Computed values

Calculations on Heusler TiCo2Si with PBE yield a ΔHf of -0.67 eV per atom. Experimentally, it has a formation enthalpy of -245 kJ/mol, or -0.636 eV per atom (give or take 0.018, at 298 K, by direct synthesis calorimetry).

With r²SCAN+rVV10, we obtain for CdCsSb (space group Cmcm) a ΔHf of -0.50 eV per atom.